DFT results

When tetragonal NaBeNbO4 in I-4, no. 82 is calculated with hybrid DFT (HSE06), the heat of formation is -2.6 eV/atom.

When trigonal YGeNbO6 in P312, no. 149 is calculated with DFT (r2SCAN), the magnetization M is 0.0 μB/atom.

We ran r2SCAN+U on tetragonal RaBaFe4O8 in P-4, no. 81 and found that its magnetization M is 0.0 μB/atom.

When triclinic disilyl telluride in P-1, no. 2 (species: H2 SiH4, start: crystal) is calculated with r2SCAN+D4 (remark: the crystal is unstable), the decomposition energy per SiH4 released is 0.15 eV per molecule.

We ran DFT (r2SCAN) on tetragonal La3Mn4O12 in I4/mmm, no. 139 and found that its heat of formation is -2.8 eV/atom.

When rhombohedral Co2IO6 in R3, no. 146 is calculated with DFT (r2SCAN), the largest site-resolved magnetic moment is 2.54 μB, the volume magnetization μ0M is 0.00 T and the energy gain of the FM state over the most stable alternative spin configuration is -2 meV per magnetic atom.

We ran r2SCAN+rVV10 on triclinic BeSbF5 in P1, no. 1 and found that its heat of formation is -2.9 eV/atom.

We ran derived from G₀W₀@HSE06 on Ta2O3Cl3 in P4/mmm (start: HSE06) and found that its G0W0 correction to the HSE06 band gap is 1.16 eV.

When BaAl2Si2 in I4/mmm is calculated with DFT (PBEsol), the average volume per atom is 21 Å3/atom. Experiment gives BaAl2Si2 (Pnma) a volume of 23.12 Å³/atom (10 K, diffraction).

When tetragonal BaFe2P4 in I4/mmm, no. 139 is calculated with DFT (r2SCAN), the average volume per atom is 18 Å3/atom.

When tetragonal NaCuSe in P4/nmm, no. 129 is calculated with HSEsol, the average volume per atom is 18 Å3/atom. Experiment gives NaCuSe (P4/nmm) a volume of 19.11 Å³/atom (diffraction).

When rhombohedral NaLiLu2O4 in R3m, no. 160 (compare: mixture) is calculated with BEEF-vdW against the same mixture, the ΔE vs. competing-phase mixture (BEEF-vdW) is 37 meV atom⁻¹.

We ran DFT (r2SCAN) on hexagonal Zr6CoIn2 in P-62m, no. 189 and found that its largest site-resolved magnetic moment is 0.14 μB, its volume magnetization μ0M is 0.10 T, its absolute value of the spin polarization at EF is 7 % and its energy gain of the FM state over the most stable alternative spin configuration is 6 meV per magnetic atom.

We ran DFT (PBEsol) on rhombohedral ThPt5Sn in R-3m, no. 166 and found that its magnetization M is 0.0 μB/atom.

When monoclinic Cs3As11 in C2, no. 5 is calculated with r2SCAN+rVV10, the average volume per atom is 37 Å3/atom. Experiment gives Cs3As11 (C2/c) a volume of 34.78 Å³/atom (diffraction).

We ran vdW-DF-cx on monoclinic bismuth(III) bromide in C2/m, no. 12 and found that its crystallographic density Dx is 5.18 g/cm³ and its energy relative to the most stable decomposition products is -291 meV atom⁻¹. Experimentally, BiBr3 (P21/c) has a density of 5720 kg/m³ (298 K).

When cubic CoRh2Zn in Fm-3m, no. 225 is calculated with DFT (r2SCAN), the largest site-resolved magnetic moment is 2.44 μB, the volume magnetization μ0M is 0.85 T, the absolute value of the spin polarization at EF is 81 % and the energy gain of the FM state over the most stable alternative spin configuration is 80.1 meV per magnetic atom.

We ran DFT (r2SCAN) on orthorhombic Ta3MoNi2 in Fmm2, no. 42 and found that its heat of formation is -0.2 eV/atom.

When La5Sb3Br in P63/mcm is calculated with DFT (PBE), the heat of formation is -1.2 eV/atom.

We ran r2SCAN+U+rVV10 on orthorhombic CuMoCl4 in Cmcm, no. 63 and found that its heat of formation is -1.0 eV/atom.

When CaIn2 in P63/mmc is calculated with DFT (r2SCAN), the magnetization M is 0.0 μB/atom.

We ran DFT (r2SCAN) on Li2Ba2MnO4F3 in P-421m and found that its heat of formation is -2.9 eV/atom.

We ran DFT (PBE) on rhombohedral Gd2SiS in R-3m, no. 166 and found that its heat of formation is -1.4 eV/atom.

When orthorhombic Zr3V5N4 in Pmm2, no. 25 is calculated with DFT (PBE), the crystallographic density Dx is 6.55 g/cm³, the energy relative to the most stable decomposition products is 87 meV atom⁻¹, the atomization energy per atom is 6.61 eV/atom and the total density of states (TDOS) at EF is 0.51 per eV per atom.